DFT-r2SCAN gives a random solid solution of LuxTb1−xVO4 (x = 0.75) [I41/amd, #141] a volume of 12.9 Å³/atom.
DFT-r2SCAN gives a random solid solution of LaxY1−xVO4 (x = 0.75) [I41/amd, #141] a volume of 14.7 Å³/atom.
r2SCAN+rVV10 gives a random solid solution of Hf(S1−xOx)2 (x = 0.128) [P-3m1, #164] a volume of 21.8 Å³/atom.
DFT-r2SCAN gives a random solid solution of TaxHf1−xB2 (x = 0.25) [P6/mmm, #191] a volume of 9.7 Å³/atom.
r2SCAN+rVV10 predicts that rhombohedral barium aluminum phosphide (Ba3Al3P5) [R-3c, #167] has a volume of 27.0 Å³/atom. Experimentally, it has a volume of 26.99 Å³/atom (200 K, diffraction).
DFT-r2SCAN gives wurtzite ZnO [P63mc] a volume of 11.8 Å³/atom. In experiments on it, the volume is 11.90 Å³/atom (298 K, diffraction).
DFT-r2SCAN gives monoclinic Gd2O3 [C2/m] a volume of 14.5 Å³/atom. Measurements on Gd2O3 (Ia-3) find a volume of 15.80 Å³/atom (293 K, diffraction).
r2SCAN+U gives tetragonal zirconium tungsten oxide (ZrW4O12) [I4/mmm, #139] a volume of 12.7 Å³/atom.
DFT-r2SCAN predicts that a random solid solution of NixFe1−xAl (x = 0.733) [Pm-3m, #221] has a volume of 11.8 Å³/atom.
r2SCAN+rVV10 predicts that rhombohedral Ce2SeCl2F2 [R-3m, #166] has a volume of 22.0 Å³/atom.
DFT-r2SCAN predicts that a random solid solution of ZnxPt1−xO (x = 0.875) [P63mc, #186] (remark: The cell didn't keep the structure that is given, since its atoms moved up to 1.1 Å from their sites, so its values are those of a distorted form) has a volume of 12.0 Å³/atom.
DFT-r2SCAN predicts that a random solid solution of BaZrxTi1−xO3 (x = 0.619) [Pm-3m, #221] has a volume of 14.1 Å³/atom.